tetragonal KH2N (I-4, tetragonal) | DFT (PBEsol) | energy of formation: -0.39 eV/atom; vs experimental value: KH2N (P21/m): formation enthalpy = -28.3 kcal/mol, or -0.307 eV/atom (298 K)
trigonal B6Al2P7As (P3m1, trigonal) | PET-OMAD-S (machine-learned potential) | energy of formation: -0.22 eV/atom
tetragonal CuAl3 (I4/mmm, tetragonal) | PET-MAD-S 1.6 (machine-learned potential) | volume: 14.5 Å³/atom
trigonal SnMoSe3Te (P3m1, trigonal) | r2SCAN+rVV10 | density: 6.398 g/cm³ | mean distance to the nearest neighbour: 2.736 Å | lattice constant a: 3.377 Å | lattice constant c: 15.22 Å | mean distance from the Sn site to its 6 nearest neighbours: 3.039 Å
tetragonal Th2PO2I (P4mm, tetragonal) | DFT (r2SCAN) | bulk modulus: 47 GPa
tetragonal CuNi (P4/nmm, tetragonal) | DFT (PBEsol) (remark: doubtful: it includes the strain energy of another functional's geometry) | energy of formation: 0.04 eV/atom
MgZnO2 (R-3m) | DFT (PBE) | volume: 10.1 Å³/atom
tetragonal GeFCl (P4/nmm, tetragonal) | DFT (r2SCAN) | mean electron mass: 0.50 m_e
rhombohedral SbInSe2Te (R3m, rhombohedral) | SevenNet-0+D3(BJ) (machine-learned potential) | lowest optical phonon at the zone centre (negative if imaginary): 39.19 cm⁻¹
beta-MgCl2 (P-3m1, trigonal), +0.5% equibiaxial strain in (0001) | DFT (PBEsol) | mean electron mass: 0.37 m_e
monoclinic RhCo2 (C2/m, monoclinic) | DFT (PBE) | computed band gap: 0.00 eV
hexagonal TiSiC2 (P6_3mc, hexagonal) | DFT (PBEsol) | mean electron mass: 0.65 m_e
M'-YTaO4 (P2/c, monoclinic), biaxially strained by -2.25% in the (001) plane, cell otherwise fixed | DFT (PBEsol) | mean distance to the nearest neighbour: 1.963 Å | shortest distance from Ta to its first shell of neighbours: 1.864 Å | longest distance from Ta to its first shell of neighbours: 2.202 Å
cubic SrTiO3 (Pm-3m) | B3LYP | computed band gap: 3.54 eV; vs experimental value: band gap = 3.2 eV (cubic perovskite)
monoclinic Ta2NbVO10 (Pm, monoclinic), P = 3 GPa | DFT (r2SCAN) | volume: 13.2 Å³/atom
monoclinic SnIn (C2/m, monoclinic) | revPBE (remark: without LO-TO splitting) | top optical phonon: 93 cm-1
tetragonal HgBa2FeO4 (P4/mmm, tetragonal) | RPBE (remark: doubtful: it includes the strain energy of another functional's geometry) | energy of formation: -1.81 eV/atom
rhombohedral NaSn2As2 (R-3m, rhombohedral) | r2SCAN+D3(BJ) | density of states within about 0.2 eV of the Fermi level: 0.291 states/eV per atom
wurtzite-derived ZnSiN2, [100] axis strained uniaxially by +0.5% | optB88-vdW | computed smallest direct gap: 3.842 eV
orthorhombic MgZn2Te3 (Imm2, orthorhombic) | DFT (PBE) | mean electron mass: 0.11 m_e
tetragonal TiNbO4 (P-4m2, tetragonal) | DFT (PBEsol) | energy of formation: -2.79 eV/atom
monoclinic InSb3Se2Te4 (Cm, monoclinic) | PBE+D3(BJ) | shortest distance from Se to its first shell of neighbours: 2.777 Å | longest distance from Se to its first shell of neighbours: 2.846 Å
cubic Cs (Im-3m, cubic) | DFT (PBEsol) | volume: 108.5 Å³/atom; vs experimental value: volume = 110.45 Å³/atom (5 K, diffraction)
ScNbO4 (P-4m2) | DFT (PBEsol) | hole mass (harmonic mean over directions): 1.225 m_e
corundum V2O3 (R-3c, rhombohedral), [0001] axis strained uniaxially by -2.4% | r2SCAN+rVV10 (remark: doubtful) | density of states within about 0.2 eV of the Fermi level: 0.616 states/eV per atom | spin polarisation near the Fermi level: 90.55 %
cubic K2AgGaF6 (Fm-3m, cubic) | DFT (PBE) (remark: doubtful: it includes the strain energy of another functional's geometry) | energy of formation: -2.39 eV/atom
monoclinic Sc2AlN3 (C2/c, monoclinic) | DFT (PBEsol) | hole mass (harmonic mean over directions): 0.398 m_e
orthorhombic FeCoB2 (Pmn2_1, orthorhombic), [010] axis strained uniaxially by -3% | DFT (PBEsol) | volume: 7.6 Å³/atom
Sc2SnHfO6 (R-3), at 3 GPa | DFT (PBE) (remark: doubtful) | mean electron mass: 0.84 m_e
Ca2ZnO3 (Immm), +3.6% biaxial strain in the (001) plane, other dimensions held | DFT (PBEsol) | energy relative to the unstrained cell: 28.30 meV/atom | mean in-plane stress, positive in tension: 9.399 GPa
orthorhombic ordered RbGe0.5Sn0.5I0.5Br2.5 (Pmmm, orthorhombic) | revPBE+D3(BJ) | volume: 37.4 Å³/atom
rhombohedral Ag3BO3 (R-3c, rhombohedral) | SevenNet-0 (machine-learned potential) | energy of formation: -0.93 eV/atom